First-principles data

C$_{9}$H$_{11}$ClCuN$_{6}$ in Pmn2$_{1}$, no. 31 by r²SCAN+rVV10 -> band-gap shift per unit pressure -15.4 meV/GPa, computed ∂E$_{g}$/∂(ln V) 0.22 eV, computed direct-gap volume deformation potential a$_{V}$ 0.10 eV, hydrostatic bulk modulus 14.3 GPa
Pt$_{5}$MnP in P4/mmm, no. 123 by DFT (r2SCAN) -> magnetic moment per atom 0.67 μB/atom [expt.: saturation moment per atom = 0.6414 μB (layered tetragonal, single crystal, in a saturating field, 2 K, magnetisation)]
Cu$_{9}$CaSr$_{2}$ in R-3m, no. 166 by DFT (r2SCAN) -> width of the hyperbolic frequency range 0.00 eV, average imaginary part of the interband relative permittivity (800–2500 nm) 45
SnS in R3m, 119Sn Mössbauer spectrum by r²SCAN+rVV10 -> Sn Mössbauer shift δ (w.r.t. CaSnO$_{3}$ or SnO$_{2}$) 3.74 mm/s, Mössbauer quadrupole splitting of tin 0.10 mm/s, principal EFG component V$_{zz}$ at the Sn site -1.27 ×10²¹ V/m², asymmetry parameter η of the Sn EFG tensor 0.00
AgRu$_{2}$La$_{4}$ in Cc, no. 9 by DFT (r2SCAN) -> N(E$_{F}$) 0.60 per eV per atom
Ca3Cu2Ge2 in Pbcm by DFT (r2SCAN) -> N(E$_{F}$) 0.086 per eV per atom
In$_{3}$CuSr$_{4}$ in Pmm2, no. 25 by DFT (r2SCAN) -> wavelength of the dip in reflectivity 530 nm, R$_{min}$ at the reflectivity dip 44 %
Zr$_{2}$CrBa$_{3}$O$_{9}$ in C2/m, no. 12 by r²SCAN+U -> unsigned quadrupole coupling constant (QCC) of Zr 9.28 MHz, highest Zr NQR frequency 2.73 MHz